{"compound": "trigonal Cd₃SSeTe", "space_group": "P3m1", "system": "(0001) plane strained biaxially by -1.5%", "method": "PET-OMat-S (machine-learned potential)", "remark": "without LO-TO splitting", "highest-frequency Γ mode without LO–TO splitting [cm-1]": 258}
{"compound": "orthorhombic SnSi₇", "space_group": "Amm2", "system": "(001) plane strained biaxially by +1%", "method": "CHGNet 0.3.0 (machine-learned potential)", "remark": "without LO-TO splitting", "highest-frequency Γ mode without LO–TO splitting [cm-1]": 363}
{"compound": "orthorhombic InGa₂AlSb₄", "space_group": "Pmm2", "system": "pressurized to 4 GPa", "method": "DFT (r2SCAN)", "remark": "without LO-TO splitting", "highest-frequency Γ mode without LO–TO splitting [cm-1]": 348}
{"compound": "C", "space_group": "Fd-3m", "system": "+3% biaxial strain in the (110) plane, other dimensions held", "measured": "unstrained C (diamond, Fd-3m): highest zone-centre phonon 1332 cm⁻¹ (single crystal, T2g, Raman)", "method": "AIREBO (force field)", "remark": "without LO-TO splitting", "highest-frequency Γ mode without LO–TO splitting [cm-1]": 1559}
{"compound": "tetragonal Pb₂TeS", "space_group": "P4̄m2", "method": "BLYP", "remark": "without LO-TO splitting", "highest-frequency Γ mode without LO–TO splitting [cm-1]": 172}
{"compound": "RuOCl₂", "system": "2D sheet, biaxially strained in plane by -1%", "method": "PET-MAD-S 1.6 (machine-learned potential)", "remark": "without LO-TO splitting", "highest-frequency Γ mode without LO–TO splitting [cm-1]": 913}
{"compound": "hexagonal Na₄NCl", "space_group": "P6̄m2", "method": "DFT-PBE", "remark": "without LO-TO splitting", "highest-frequency Γ mode without LO–TO splitting [cm-1]": 309}
{"compound": "monoclinic Ga₄AlBN₆", "space_group": "Cm", "method": "MACE-MPA-0 (machine-learned potential)", "remark": "without LO-TO splitting", "highest-frequency Γ mode without LO–TO splitting [cm-1]": 861}
{"compound": "tetragonal ZrTiCo₂P₂", "space_group": "P4̄m2", "method": "DFT-PBEsol", "remark": "without LO-TO splitting", "highest-frequency Γ mode without LO–TO splitting [cm-1]": 391}
{"compound": "wurtzite AlSb", "system": "under biaxial strain of +1% in the (112̄0) plane, other dimensions fixed", "measured": "unstrained AlSb (F-43m): highest zone-centre phonon 319 cm⁻¹ (infrared reststrahlen reflectivity)", "method": "DFT-PBEsol", "remark": "without LO-TO splitting", "highest-frequency Γ mode without LO–TO splitting [cm-1]": 311}
{"compound": "VN", "space_group": "P63/mmc", "system": "-3% biaxial strain in the (0001) plane, other dimensions held", "method": "PET-OMat-S (machine-learned potential)", "remark": "without LO-TO splitting", "highest-frequency Γ mode without LO–TO splitting [cm-1]": 699}
{"compound": "trigonal ZrMoN₂", "space_group": "P3̄m1", "method": "PET-OMat-S (machine-learned potential)", "remark": "without LO-TO splitting", "highest-frequency Γ mode without LO–TO splitting [cm-1]": 531}
{"compound": "MoSSe", "system": "2D sheet, biaxially strained in plane by +3%", "method": "Stillinger-Weber (force field)", "remark": "without LO-TO splitting", "highest-frequency Γ mode without LO–TO splitting [cm-1]": 478}
{"compound": "hawleyite (CdS)", "system": "(110) plane strained biaxially by +0.75%", "measured": "CdS (F-43m): highest zone-centre phonon 246 cm⁻¹ (film, 4.1 nm, 100 K, in situ resonant Raman)", "method": "DFT-PBEsol", "remark": "without LO-TO splitting", "highest-frequency Γ mode without LO–TO splitting [cm-1]": 232}
{"compound": "tetragonal AlNbO₄", "space_group": "P4̄m2", "method": "SevenNet-0+D3(BJ) (machine-learned potential)", "remark": "without LO-TO splitting", "highest-frequency Γ mode without LO–TO splitting [cm-1]": 718}
{"compound": "trigonal PbCdSe₂", "space_group": "P3m1", "method": "MACE-MPA-0 (machine-learned potential)", "remark": "without LO-TO splitting", "highest-frequency Γ mode without LO–TO splitting [cm-1]": 154}
{"compound": "PbF2", "space_group": "P41212", "system": "on the lattice of SnF2", "measured": "unstrained PbF2 (Fm-3m): highest zone-centre phonon 257 cm⁻¹ (300 K, Raman scattering)", "method": "DFT-PBEsol", "remark": "without LO-TO splitting", "highest-frequency Γ mode without LO–TO splitting [cm-1]": 364}
{"compound": "SnGe3Se2Te2", "space_group": "Pm", "method": "r2SCAN+rVV10", "remark": "without LO-TO splitting", "highest-frequency Γ mode without LO–TO splitting [cm-1]": 210}
{"compound": "cubic Ni₃O₄", "space_group": "Fd3̄m", "system": "under biaxial strain of +3% in the (001) plane, other dimensions fixed", "method": "DFT-PBEsol", "remark": "without LO-TO splitting", "highest-frequency Γ mode without LO–TO splitting [cm-1]": 582}
{"compound": "rhombohedral InGaSe₂", "space_group": "R3m", "system": "(0001) plane strained biaxially by -1.6%", "method": "PBE+D3(BJ)", "remark": "without LO-TO splitting", "highest-frequency Γ mode without LO–TO splitting [cm-1]": 270}
{"compound": "cubic Li₃Zn", "space_group": "Fm3̄m", "system": "same cell size and shape as Li₃Au", "method": "vdW-DF2", "remark": "without LO-TO splitting", "highest-frequency Γ mode without LO–TO splitting [cm-1]": 378}
{"compound": "cubic KCuO", "space_group": "F4̄3m", "method": "MACE-MPA-0 (machine-learned potential)", "remark": "without LO-TO splitting", "highest-frequency Γ mode without LO–TO splitting [cm-1]": 261}
{"compound": "rock-salt ScP", "space_group": "Fm3̄m", "system": "pressurized to 4 GPa", "method": "DFT-PBE", "remark": "without LO-TO splitting", "highest-frequency Γ mode without LO–TO splitting [cm-1]": 326}
{"compound": "WCo2Al", "space_group": "P4/mmm", "method": "DFT-PBE", "remark": "without LO-TO splitting", "highest-frequency Γ mode without LO–TO splitting [cm-1]": 345}
{"compound": "orthorhombic PdAuSn₈", "space_group": "C222", "method": "PET-MAD-S 1.6 (machine-learned potential)", "remark": "without LO-TO splitting", "highest-frequency Γ mode without LO–TO splitting [cm-1]": 141}
{"compound": "rhombohedral AlBiO₃", "space_group": "R3̄", "system": "(0001) plane strained biaxially by +1.2%", "method": "PBE+D3(BJ)", "remark": "without LO-TO splitting", "highest-frequency Γ mode without LO–TO splitting [cm-1]": 690}
{"compound": "hexagonal SiO₂", "space_group": "P6₂22", "system": "(0001) plane strained biaxially by +0.5%", "measured": "unstrained SiO2 (rutile (stishovite), P42/mnm): highest zone-centre phonon 967 cm⁻¹ (Raman scattering)", "method": "PET-OMat-S (machine-learned potential)", "remark": "without LO-TO splitting", "highest-frequency Γ mode without LO–TO splitting [cm-1]": 1161}
{"compound": "cubic CaTaO₃", "space_group": "Pm3̄m", "method": "DFT-PBE", "remark": "without LO-TO splitting", "highest-frequency Γ mode without LO–TO splitting [cm-1]": 649}
{"compound": "cubic La₂ScGaO₆", "space_group": "Fm3̄m", "method": "SevenNet-l3i5 (machine-learned potential)", "remark": "without LO-TO splitting", "highest-frequency Γ mode without LO–TO splitting [cm-1]": 785}
{"compound": "BaTe3", "space_group": "P-421m", "system": "+1.2% uniaxial strain along [100]", "method": "PET-OMat-S (machine-learned potential)", "remark": "without LO-TO splitting", "highest-frequency Γ mode without LO–TO splitting [cm-1]": 139}
{"compound": "rhombohedral Sb", "measured": "highest zone-centre phonon 150.1 cm⁻¹ (rhombohedral beta-antimony, Raman microscopy)", "method": "DFT (r2SCAN)", "remark": "without LO-TO splitting", "highest-frequency Γ mode without LO–TO splitting [cm-1]": 157}
{"compound": "Na2ThF6", "space_group": "P-62m", "method": "SevenNet-0 (machine-learned potential)", "remark": "without LO-TO splitting", "highest-frequency Γ mode without LO–TO splitting [cm-1]": 443}